| crystal | space group | case | method | remark | result | measured |
|---|---|---|---|---|---|---|
| tetragonal SrHfO3 | I4/mcm | In substituting for Hf, 1 in 6 | PBEsol | - | substitution energy E<sub>sub</sub> 8.0 eV | - |
| Ta<sub>2</sub>V<sub>3</sub>W | #166 | neutral Ta<sub>V</sub> defect, 24-site supercell, all Δμ = 0 relative to the elemental phases | r2SCAN+D3(BJ)-ATM | - | ΔE<sub>f</sub> 0.6 eV | - |
| Cu<sub>2</sub>SiTe<sub>3</sub> | #9 | I<sub>Te</sub> defect (site 3 of 3), 1-in-18 replacement | PBEsol | doubtful | total magnetization of the cell 0.445 μ_B; largest local spin magnetic moment μ<sub>spin</sub> 0.083 μ_B | - |
| delafossite copper aluminum oxide | #166 | Ag<sub>Cu</sub> defect, 1-in-16 replacement | MS1 | doubtful: it includes the strain energy of another functional's geometry | substitution energy E<sub>sub</sub> 0.6 eV | - |
| Ba<sub>2</sub>CuSn<sub>4</sub>Zn<sub>3</sub> | #115 | - | r2SCAN+SOC | - | D(E) averaged from about 0.4 eV below to about 0.4 eV above E<sub>F</sub> 0.308 states/eV per atom | - |
| pyrite-type GeN2 | Pa-3 | Au substituting for Ge, 1 in 8 | LDA | - | computed largest gap near E<sub>F</sub> 0.801 eV; computed highest occupied to lowest unoccupied eigenvalue gap 0.000 eV | - |
| C<sub>2</sub>Nb<sub>4</sub>SnZn | #187 | - | PET-MAD-S 1.6 (machine-learned potential) | - | c<sub>44</sub> 94.73 GPa; Poisson's ratio ν<sub>H</sub> in the Hill approximation 0.290; longitudinal wave speed c<sub>L</sub> in a polycrystal 5.449 km s⁻¹; polycrystalline shear wave velocity 2.961 km s⁻¹; Debye temperature Θ<sub>D</sub> from the average sound velocity 398.0 K | - |
| AgAuTa<sub>3</sub> | #107 | - | rev-vdW-DF2 | - | D(E) averaged from about 0.4 eV below to about 0.4 eV above E<sub>F</sub> 0.606 states/eV per atom | - |
| L12 CoPt<sub>3</sub> | - | (111) slab, 8.8-Å-thick slab | HSE06 | - | total magnetic moment per atom 0.9 μB/atom | - |
| AgGaP<sub>2</sub>Se<sub>6</sub> | #163 | Cd<sub>Ga</sub> defect, 1-in-4 replacement | TASK | - | computed largest gap near E<sub>F</sub> 1.103 eV; computed highest occupied to lowest unoccupied eigenvalue gap 0.000 eV | undoped AgGaP2Se6 (α, orthorhombic, Pbca): band gap 2.6 eV |
| Ca<sub>2</sub>P<sub>3</sub>Pd<sub>2</sub>Pt<sub>2</sub> | #119 | neutral Pd<sub>P</sub> defect (4-fold site), supercell of 36 atoms | r²SCAN | - | avg. 1NN radial relaxation around the defect (+ outward, − inward) 0.263 Å; largest atomic shift in the host crystal 0.268 Å | - |
| SSe<sub>3</sub>Zn<sub>4</sub> | #215 | As<sub>S</sub> defect, 1-in-4 replacement | PET-OMat-S (machine-learned potential) | - | substitution energy E<sub>sub</sub> 1.8 eV | - |
| cuprous oxide | #96 | (100) slab, 3.7-Å-thick slab | HSE06 | doubtful: it includes the strain energy of another functional's geometry | E<sub>surf</sub> 0.8 J m⁻² | - |
| CoCl3 | R-3 | - | r2SCAN+rVV10 | - | harmonic mean of the directional hole effective masses 3.340 m_e | - |
| La<sub>3</sub>LuO<sub>6</sub> | #6 | neutral V<sub>La</sub> defect (site 2 of 3), 30-site supercell, all Δμ = 0 relative to the elemental phases | SevenNet-l3i5+D3(BJ) (machine-learned potential) | - | ΔE<sub>f</sub> 10.8 eV | - |
| CuFeHf<sub>2</sub> | #123 | (110) slab, 4.4-Å-thick slab | r²SCAN | - | D(E) averaged from about 0.2 eV below to about 0.2 eV above E<sub>F</sub> 0.714 states/eV per atom; spin polarisation near the Fermi level -8.53 %; largest local spin magnetic moment μ<sub>spin</sub> 1.773 μ_B | - |
| HfN | P-62m | - | r²SCAN | - | volume per atom 13 A^3/atom | HfN (Fm-3m): volume 11.53 Å³/atom (diffraction) |
| arsenic triselenide | - | Si<sub>As</sub> defect (6-fold site) in a sheet, 6.25% Si substitution | PBEsol+D3(BJ) | doubtful | work function φ 4.5 eV | - |
| Sn<sub>3</sub>Yb | #221 | (111) slab, 10.7-Å-thick slab | r²SCAN | - | E<sub>surf</sub> 0.5 J m⁻² | - |
| AlAs<sub>7</sub>Ga<sub>6</sub> | #44 | neutral Ga<sub>As</sub> defect (site 3 of 4), 28-site supercell, all Δμ = 0 relative to the elemental phases | PET-OMAD-S (machine-learned potential) | - | ΔE<sub>f</sub> 1.9 eV | - |
| delta-AuSn | P63/mmc | Si substituting for Sn, 12.5% Si | WC | - | D(E) averaged from about 0.4 eV below to about 0.4 eV above E<sub>F</sub> 0.364 states/eV per atom | - |
| Hf<sub>3</sub>S<sub>2</sub>Se<sub>3</sub>Te | #8 | - | rVV10 | doubtful: the gap is so narrow that the bands may be crossed or inverted | computed electronic band gap 0.1 eV | - |
| Cr<sub>4</sub>Ni | #69 | (010) slab, 3.9-Å-thick slab | r²SCAN | - | mean nearest-neighbour (NN) spacing 2.277 Å; extent of the slab's atomic coordinates along the surface normal 1.939 Å; shortest interatomic distance 2.195 Å | - |
| GeNbSc | #139 | neutral V<sub>Sc</sub> defect, 30-site supercell, all Δμ = 0 relative to the elemental phases | HSE06 | doubtful: it includes the strain energy of another functional's geometry | ΔE<sub>f</sub> 3.5 eV | - |